Formula; Symmetry; System; Functional; Remark; Result; lab value
B2 TiRu; Pm-3m; -; PBE; -; "electronic density of states near the Fermi level (within about 0.2 eV) 0.256 states/eV per atom; mean magnitude of the group velocity on the Fermi surface 7.063 10⁵ m/s"; -
MgCd₂ZnTe₄; P3m1, trigonal; -; PBEsol; -; formation enthalpy -0.5 eV atom⁻¹; -
Zn₂SeTe; P3m1, trigonal; biaxially strained by -2% in the (101̄0) plane; Stillinger-Weber (force field); -; "strain energy per atom 8.658 meV/atom; mean in-plane stress σ_∥ (positive = tensile) -2.800 GPa"; -
Ti₂SiGe; Pmma, orthorhombic; -; r²SCAN; -; V/N 18 Å3/atom; -
Mo₄SSe₇; P3m1, trigonal; -; optB88-vdW; -; electron effective mass m* 0.61 mₑ; -
cubic SrTiO₃; -; biaxially strained by +1% in the (001) plane; GW (G0W0@PBE); -; calculated min. direct gap 3.506 eV; unstrained SrTiO3 (cubic perovskite, Pm-3m): smallest direct gap 3.77 eV (single crystal, 300 K, spectroscopic ellipsometry)
CdCu₂O₃; P3m1, trigonal; biaxially strained by +0.8% in the (0001) plane; PBEsol; doubtful; net magnetization 0.1 μB per atom; -
ZrIrSi2; Pmn21; -; PET-MAD-S 1.6 (machine-learned potential); -; bulk modulus B 169 GPa; -
zinc-blende GaP; -; at the lattice parameters of AlP; HSE06@PBE; -; calculated band-gap energy 2.3 eV; unstrained GaP (cubic, F-43m): band gap 2.26 eV (300 K)
MnGe; P2₁3, cubic; at the lattice parameters of RuGe; PBEsol; doubtful; "electronic density of states near the Fermi level (within about 0.2 eV) 0.461 states/eV per atom; spin polarization near the Fermi level -32.10 %"; -
In2GeSiO7; Cm; +2.4% biaxial strain in the (010) plane, other dimensions held; PBE; -; "average nearest-neighbor distance 1.793 Å; shortest bond length from O to its first coordination sphere 1.636 Å; maximum first-shell bond length around oxygen 1.787 Å"; -
HfSnGeSi3N8; Pm; at 1.5 GPa; PBE; -; V/N 13 Å3/atom; -
CsAuSe; Cmcm; +2.25% biaxial strain in the (001) plane; MACE-MPA-0 (machine-learned potential); -; V/N 40 Å3/atom; unstrained CsAuSe (Cmcm): volume 35.34 Å³/atom (diffraction)
PAsO₄; Pnma, orthorhombic; biaxially strained by -0.8% in the (001) plane; rev-vdW-DF2; doubtful; electron effective mass m* 1.18 mₑ; -
orthorhombic LaTaO₄; -; -; SevenNet-0 (machine-learned potential); -; V/N 14 Å3/atom; volume 13.72 Å³/atom (diffraction)
Zr₃TiSe₈; Pmm2, orthorhombic; -; LDA; -; calculated band-gap energy 0.2 eV; -
ZrTa₂C₃; C2/c, monoclinic; -; PBEsol; -; electronic density of states near the Fermi level (within about 0.4 eV) 0.292 states/eV per atom; -
Co₃Pd; P6̄m2, hexagonal; -; MACE-MPA-0 (machine-learned potential); -; "G_Hill 86.74 GPa; Hill-averaged Young's modulus 225.9 GPa; single-crystal elastic constant C11 322.9 GPa; single-crystal elastic constant C12 147.2 GPa; single-crystal elastic constant C13 104.4 GPa; single-crystal elastic constant C33 354.9 GPa"; -
Fe3Pt6Ni2Ag; C2/m; +2.4% biaxial strain in the (010) plane, other dimensions held; PBE; -; "average nearest-neighbor distance 2.698 Å; shortest bond length from Ni to its first coordination sphere 2.708 Å; maximum first-shell bond length around nickel 2.855 Å"; -
CaLaV₂O₆; P2₁, monoclinic; -; PBE+U; -; V/N 12 Å3/atom; -
Hf₅NbN₆; C2/m, monoclinic; biaxially strained by -0.75% in the (001) plane; PBE; -; "unit-cell parameter a 13.83 Å; b lattice parameter 3.171 Å; unit-cell parameter c 6.420 Å; ρ 12.94 g/cc; average nearest-neighbor distance 2.225 Å; shortest bond length from Nb to its first coordination sphere 2.287 Å"; -
zinc-blende GaN; F-43m; +1.6% biaxial strain in the (001) plane; LDA; -; average high-frequency dielectric constant 5.994; unstrained GaN (zinc blende, F-43m): electronic permittivity 5.35 (single crystal, 300 K)
Li6ZnS4; P63mc; -; PBEsol; without LO-TO splitting; ω_max(Γ) 463 cm^-1; -
PbSnCdS₃; I4mm, tetragonal; -; PET-OMAD-S (machine-learned potential); -; V/N 23 Å3/atom; -
In₃Ga₃Sb₂As₄; Pm, monoclinic; -; MACE-MPA-0 (machine-learned potential); -; bulk modulus B 48 GPa; -
SbGaN₂; P3m1, trigonal; -; PBE+D3(BJ); -; "unit-cell parameter a 3.246 Å; unit-cell parameter c 6.855 Å; ρ 5.826 g/cc; average nearest-neighbor distance 2.031 Å"; -
Cu₂WS₄; -; 2D slab; PBEsol; -; ionization potential (IP) 5.7 eV; -
Pb₂SnTe₄; Ama2, orthorhombic; -; MACE-MPA-0 (machine-learned potential); -; "G_Hill 4.26 GPa; Hill-averaged Young's modulus 11.71 GPa; Poisson's ratio ν_H in the Hill approximation 0.373; polycrystalline longitudinal sound velocity 1.787 km s⁻¹; v_t (polycrystal) 0.805 km s⁻¹; Debye temperature from elastic wave velocities 80.68 K"; -
MAB phase Mo₂AlB₂; -; -; PBEsol; -; lowest q = 0 optical phonon frequency ν_opt (minus sign if imaginary) 214.0 cm^-1; -
Al3BAs4; P-43m; -; PBE; without LO-TO splitting; ω_max(Γ) 511 cm^-1; -
wurtzite InSb; -; ε_biax = +1% in the (112̄0) plane, all other strains zero; PBE; without LO-TO splitting; ω_max(Γ) 162 cm^-1; unstrained InSb (zinc blende, F-43m): highest zone-centre phonon 180 cm⁻¹ (Raman spectroscopy)
Au₄Al₅Ga₃; P4̄2m, tetragonal; -; PET-OMat-S (machine-learned potential); -; formation enthalpy -0.4 eV atom⁻¹; -